DFT (PBE) gives zinc blende ZnS (-2.4% biaxial strain in the (001) plane) a lowest optical phonon at the zone centre (negative if imaginary) of 269.2 cm⁻¹, a mean electronic relative permittivity of 5.927, a long-wavelength refractive index (mean over directions) of 2.435 and a birefringence (extraordinary less ordinary index) of 0.042. When unstrained ZnS (wurtzite, P63mc) is measured, the size of the birefringence is 0.004 (single crystal, at 1400 nm). When unstrained ZnS (zincblende, F-43m) is measured, the electronic permittivity is 5.07 and the refractive index is 2.25 (at 10600 nm).

DFT (PBE) gives ordered Sc$_{0.125}$In$_{0.125}$Ga$_{0.5}$Al$_{0.25}$N (I$\bar{4}$m2) a lattice constant a of 6.548 Å, a lattice constant c of 9.195 Å, a density of 5.094 g/cm³ and a mean distance to the nearest neighbour of 1.961 Å.

revPBE+SOC predicts that ordered CdSnS$_{1.5}$Te$_{0.5}$ (Pmmm) has a density of states within about 0.2 eV of the Fermi level of 0.201 states/eV per atom.

WC gives Ti$_2$Co$_{12}$P$_7$ (P$\bar{6}$) a net magnetic moment of 0.21 μB/atom.

r2SCAN meta-GGA predicts that MoNi$_3$ (Pmmn) has a volume of 11.6 Å³/atom. Experiment gives MoNi3 (Pmmn) a volume of 11.90 Å³/atom (diffraction).

RPBE predicts that a sheet of InTeI (+0.75% uniaxial strain along a shortest lattice vector) has an ionization energy of 6.02 eV.

DFT (PBE) gives NiCoAl$_2$ (R3m) a resistivity times mean free path, ρλ (mean over directions) of 9.059 10⁻¹⁶ Ω m², a resistivity times mean free path, ρλ (in the basal plane) of 8.489 10⁻¹⁶ Ω m² and a resistivity times mean free path, ρλ (along c) of 10.47 10⁻¹⁶ Ω m².

HSE06 hybrid DFT predicts that LiMnF$_3$ (R$\bar{3}$c) (remark: not the ground state) has a calculated band gap of 4.46 eV.

DFT (PBE) predicts that Ba$_3$HfZr$_2$O$_9$ (Cmmm) (remark: doubtful) has a hole mass (harmonic mean over directions) of 1.190 m_e.

rev-vdW-DF2 gives ordered PdGe$_{0.5}$Si$_{0.5}$ (P2$_1$) (remark: doubtful: it includes the strain energy of another functional's geometry) a formation energy of -0.27 eV/atom.

HSE06@PBE predicts that YTaO$_4$ (P$\bar{4}$m2) (at 3 GPa) has a calculated smallest direct gap of 4.726 eV. In experiments on YTaO4 (C2/c) at ambient pressure, the optical gap is 5.0 eV (single crystal, absorption edge from Tauc plots of polarized transmittance).

DFT (PBE) gives SnSi4C5 (P3m1) (+1.6% biaxial strain in the (0001) plane, other dimensions held) a calculated band gap of 0.76 eV.

DFT (PBEsol) predicts that an ultrathin sheet of CrBi$_2$S$_2$Te$_2$ has a density of states within about 0.2 eV of the Fermi level of 0.553 states/eV per atom, a spin polarisation near the Fermi level of 99.94 % and a largest spin moment on one atom of 3.337 μB.

GLLB-SC gives YScGaN$_3$ (P3m1) a mean electron effective mass of 0.44 m_e.

DFT (PBEsol) predicts that Cu$_2$GeO$_4$ (I$\bar{4}$2m) has a formation energy of -0.92 eV/atom.

DFT (PBE) predicts that ordered Ge$_{0.25}$Si$_{0.75}$O$_2$ (C2/m) (-1.5% biaxial strain in the (100) plane) has a hole mass (harmonic mean over directions) of 1.354 m_e and a mean in-plane stress, positive in tension of -7.829 GPa.

DFT (PBEsol) gives α-Sn a Vickers hardness (empirical estimate) of 3.366 GPa, a longitudinal speed of sound in a polycrystal of 3.563 km/s, a transverse speed of sound in a polycrystal of 1.987 km/s and an elastic Debye temperature of 201.5 K. As measured, it has a Debye temperature of 210 K (gray, calorimetric, low-temperature limit). As measured, Sn (I41/amd) has a Knoop hardness of 7.2 kgf/mm² (polycrystal, 50 g load), a longitudinal speed of sound of 3.32 km/s (polycrystal, 295 K) and a transverse speed of sound of 1670 m/s (298 K, rolled).

DFT (PBE) predicts that In$_4$AsN$_3$ (P$\bar{4}$3m) (+1.5% uniaxial strain along [001]) has a density of 6.311 g/cm³, a mean distance to the nearest neighbour of 2.281 Å, a shortest distance from As to its first shell of neighbours of 2.521 Å, a longest distance from As to its first shell of neighbours of 2.521 Å and a mean transverse strain of -0.583 %.

r2SCAN meta-GGA gives Cs$_2$Co$_2$As$_2$O$_7$ (Cm) a net magnetic moment of 0.00 μB/atom.

DFT (PBE) predicts that Ti2RhGa (Pmmm) (remark: doubtful: it includes the strain energy of another functional's geometry) has a formation energy of -0.56 eV/atom.

r²SCAN+rVV10 gives Fe4Co3Pt (P4/mmm) (remark: doubtful: it includes the strain energy of another functional's geometry) a formation energy of -0.20 eV/atom.

PET-MAD-S 1.6 (machine-learned potential) gives Ag$_3$In$_3$GaSb (Pm) a volume of 22.8 Å³/atom.

revTPSS gives CoZn$_2$O$_3$ (Cmc2$_1$) (no spin) (remark: doubtful: it includes the strain energy of another functional's geometry) an energy relative to the ferromagnetic start of 942.5 meV per Co atom.

DFT (PBE) gives ordered InGa$_{0.5}$Al$_{0.5}$O$_3$ (R3) (+1.2% uniaxial strain along [1-100]) a calculated band gap of 1.89 eV.

RPBE predicts that LiTl$_2$Bi$_3$Se$_6$ (C2/m) (remark: doubtful: it includes the strain energy of another functional's geometry) has a formation energy of -0.48 eV/atom.

LAK gives TiNbAlC (P$\bar{6}$m2) (remark: doubtful: it includes the strain energy of another functional's geometry) a formation energy of -0.67 eV/atom.

DFT (PBE) gives NbMoV$_2$O$_8$ (Pmmm) (+1.6% biaxial strain in the (001) plane) a net magnetic moment of 0.34 μB/atom.

PET-OMat-S (machine-learned potential) gives TiMoN (P3m1) an elastic constant C44 of 70.51 GPa, a Poisson's ratio (Hill average) of 0.300, a longitudinal speed of sound in a polycrystal of 7.129 km/s, a transverse speed of sound in a polycrystal of 3.808 km/s and an elastic Debye temperature of 548.6 K.

SevenNet-0 (machine-learned potential) gives ZnCd2WN4 (Pc) (+1.5% biaxial strain in the (001) plane) an energy relative to the unstrained cell of 2.575 meV/atom and a mean in-plane stress, positive in tension of 1.840 GPa.

rSCAN predicts that perovskite KZnF$_3$ (Pm$\bar{3}$m) (+2% uniaxial strain along [001]) (remark: doubtful) has a hole mass (harmonic mean over directions) of 1.127 m_e.

DFT (PBE) predicts that Au$_3$PdSn$_4$ (P$\bar{3}$m1) (remark: doubtful: it includes the strain energy of another functional's geometry) has a formation energy of -0.25 eV/atom.

MACE-MPA-0 (machine-learned potential) gives YCoGa$_5$ (P4/mmm) a volume of 17.5 Å³/atom.